Computed values

When C10H6I6N2O2 (space group P-1) is calculated with TASK, the calculated minimum direct band gap is 2.121 eV.

When PtSi₂O₄ (space group P2₁/c) is calculated with CAM-B3LYP, the calculated minimum direct band gap is 5.412 eV and the median ħω of optical transitions is 12.48 eV.

We ran DFT (PBEsol) on K₂Li₄SbAs (space group Pmm2) (biaxially strained by +2.25% in the (001) plane) and found that its calculated minimum direct band gap is 0.774 eV.

We ran SCAN on wurtzite InAs (+4.5% shear, axes [0001] and [11̄00]) (remark: doubtful: the gap is so narrow that the bands may be crossed or inverted) and found that its calculated minimum direct band gap is 0.083 eV. When InAs (wurtzite, P63mc) is measured, the band gap is 0.44 eV (nanostructure, 300 K, polarized photocurrent spectroscopy).

We ran hybrid DFT (HSE06) on In₂AlGaSe₆ (space group P1) (under uniaxial strain of +1.5% in the [001] direction) and found that its calculated minimum direct band gap is 1.998 eV.

When Ne (space group Fm-3m) is calculated with DD-r2SCANH, the calculated minimum direct band gap is 22.73 eV. As measured, Ne (Fm-3m) has a band gap of 21.58 eV (at an unstated temperature, by optical transmission, on a film).

We ran HSE06+D3 on C₄H₄N₂O₃ (space group P1̄) (under 1.5 GPa) and found that its calculated minimum direct band gap is 3.797 eV.

When CaPS3 (space group R-3) is calculated with HSE06+D3(BJ), the calculated minimum direct band gap is 3.917 eV.

We ran hybrid DFT (HSE06) on vacancy-ordered double perovskite Cs₂TeBr₆ (under uniaxial strain of -0.75% in the [001] direction) and found that its calculated minimum direct band gap is 3.024 eV.

We ran DD-RSH-CAM on CdI2-type YbI₂ (remark: 4f levels left out) and found that its calculated minimum direct band gap is 5.914 eV.

When NiPt₃O₈ (space group P3̄m1) (biaxially strained by +2.25% in the (0001) plane) is calculated with hybrid DFT (HSE06), the calculated minimum direct band gap is 2.007 eV.

When W₂RuCo₂Si₄ (space group P3m1) is calculated with HSE03+SOC, the calculated minimum direct band gap is 1.030 eV.

When SrSnTi₂O₆ (space group R3) is calculated with evGW0@r2SCAN, the calculated minimum direct band gap is 4.385 eV.

We ran DD-r2SCANH on PbAg₂C₂O₆ (space group P3̄) and found that its calculated minimum direct band gap is 5.442 eV.

When ordered Hg₀.₅Mg₀.₅Se (space group Cmc2₁) is calculated with DFT (r2SCAN), the calculated minimum direct band gap is 1.293 eV.

When scheelite-type CaMoO₄ (+6.75% shear, axes [110] and [001]) is calculated with WC, the calculated minimum direct band gap is 3.154 eV. In the lab, unstrained CaMoO4 (I41/a) shows a band gap of 4.76 eV (single crystal, optical absorption edge).